When a (001) film of InCl (about 9 Å thick) is calculated with DFT (LDA), the electron affinity is 3.69 eV. We ran DFT-PBEsol on a (0001)-oriented hexagonal germania surface (5.7 Å thick layer) and found that its electron affinity is 6.23 eV. When a sheet of Bi2Sb2Se3STe2 (space group Pm) (2 layers) is calculated with PBE+D3(BJ) (remark: doubtful), the electron affinity is 4.63 eV. In the lab, ZnO (P63mc) shows an electron affinity of 4.5 eV. We ran HSE06@PBE on a (100)-oriented body-centered tetragonal zinc oxide surface (11.0 Å thick layer) and found that its electron affinity is 4.50 eV. When a (11-20) thin film of InGaNAs (film thickness ~7 Å, plane indexed on the ordered lattice) is calculated with DFT-PBEsol, the electron affinity is 4.36 eV. We ran DFT-r2SCAN on a (100)-oriented orthorhombic TiVO4 surface (space group Pmn2_1, No. 31) (7.3 Å thick layer) and found that its electron affinity is 4.34 eV. When a two-dimensional crystal of Ga2TeSe is calculated with DFT (LDA) (remark: doubtful), the electron affinity is 4.58 eV. When the (010) face of sinoite (disilicon dinitride oxide) (5.5 Å thick layer) is calculated with DFT-PBE, the electron affinity is 3.75 eV. When a (100)-oriented tetragonal Zn2BVAs4 surface (space group I-4, No. 82) (5.3 Å thick layer) is calculated with PW91, the electron affinity is 4.46 eV. Experimentally, ZnTe (cubic, F-43m) has an electron affinity of 3.5 eV. We ran RPBE on a (110)-oriented zinc telluride surface (8.6 Å thick layer) and found that its electron affinity is 2.98 eV. We ran HSE06@PBE on a (100)-oriented tetragonal Na2HgO2 surface (space group I4/mmm, No. 139) (6.9 Å thick layer) and found that its electron affinity is 2.10 eV. Experimentally, Ga2O3 (C2/m) has an electron affinity of 4 eV (approximate). When a (0001)-oriented α-gallium(III) oxide surface (space group R-3c, No. 167) (4.5 Å thick layer) is calculated with PBEsol+D3(BJ), the electron affinity is 4.11 eV. When a (0001)-oriented rhombohedral aluminium sulfide surface (space group R-3c, No. 167) (10.9 Å thick layer) is calculated with optB86b-vdW, the electron affinity is 5.75 eV. In experiments on the (110) surface of InP (F-43m), the electron affinity is 4.4 eV ((110) face, derived from the photoelectric threshold). We ran WC on a (110)-oriented indium phosphide surface (6.2 Å thick layer) and found that its electron affinity is 4.68 eV. We ran DFT-HSE06 on a (11-20)-oriented rhombohedral CdZnSeTe surface (space group R3m, No. 160) (4.3 Å thick layer) and found that its electron affinity is 3.10 eV. We ran DFT (LDA) on a (11-20)-oriented rhombohedral Ga2Al2SbAs3 surface (space group R3m, No. 160) (6.2 Å thick layer) and found that its electron affinity is 4.90 eV. When a (001)-oriented monoclinic zirconium titanate surface (space group P2/c, No. 13) (10.3 Å thick layer) is calculated with HSEsol, the electron affinity is 3.44 eV. When a two-dimensional crystal of Sb2Se2Te is calculated with HSE03, the electron affinity is 4.63 eV. When a (010)-oriented monoclinic Pb3Se2Te surface (space group C2/c, No. 15) (19.8 Å thick layer) is calculated with rev-vdW-DF2, the electron affinity is 4.50 eV. We ran DFT-r2SCAN on a (100)-oriented tetragonal In5P3Bi2 surface (space group I-4m2, No. 119) (4.4 Å thick layer) and found that its electron affinity is 3.57 eV. We ran DFT-PBE on a (010)-oriented monoclinic Y2Sc3AlN6 surface (space group C2/m, No. 12) (14.6 Å thick layer) and found that its electron affinity is 2.36 eV. Experimentally, InN (P63mc) has an electron affinity of 5.8 eV (approximate value). When the (10-10) surface of wurtzite InN (space group P63mc) (12.4 Å film) is calculated with DFT-PBEsol, the electron affinity is 4.98 eV. When TiO2 (rutile, P42/mnm) is measured, the electron affinity is 3.9 eV (approximate). We ran DFT (LDA) on a (001)-oriented rutile titanium dioxide surface (5.8 Å thick layer) and found that its electron affinity is 4.35 eV. We ran DFT-PBEsol on a (001)-oriented monoclinic Cd2P3I surface (space group C2/c, No. 15) (7.4 Å thick layer) (remark: doubtful: a missing or small moment may come from starting with too little spin, or none) and found that its electron affinity is 4.53 eV. We ran DFT-PBEsol on the (110) surface of SnGeSeTe (space group P4mm) (5.9 Å film) and found that its electron affinity is 3.44 eV. When a two-dimensional crystal of rhombohedral BiSbTe3 (space group R3m, No. 160) (1L) is calculated with r²SCAN+rVV10 (remark: doubtful), the electron affinity is 4.33 eV. We ran DFT-PBE on a (11-20)-oriented trigonal magnesium phosphide surface (space group P-3m1, No. 164) (8.3 Å thick layer) and found that its electron affinity is 3.39 eV. When a two-dimensional crystal of monoclinic AgInCl4 (space group C2/m, No. 12) (2L) is calculated with revTPSS, the electron affinity is 4.50 eV. Experimentally, GaP (F-43m) has an electron affinity of 3.75 eV. When a (10-10)-oriented wurtzite gallium phosphide surface (space group P6_3mc, No. 186) (10.1 Å thick layer) is calculated with PBE+D3(BJ)+SOC, the electron affinity is 3.79 eV. When NaBr (Fm-3m) is measured, the electron affinity is 0.4 eV (experimental parameter quoted from the review by Poole et al.). We ran DFT-r2SCAN on a (110)-oriented B1 sodium bromide surface (10.5 Å thick layer) and found that its electron affinity is 1.80 eV. We ran r²SCAN+rVV10 on a S_{I} center (site 2 of 3) in a sheet of Mg4I3Br5 (dopant: S, 11.1%) and found that its electron affinity is 5.69 eV. We ran PBEsol+D3(BJ) on a (11-20)-oriented rhombohedral Mg4AlSb surface (space group R-3m, No. 166) (4.7 Å thick layer) and found that its electron affinity is 3.36 eV.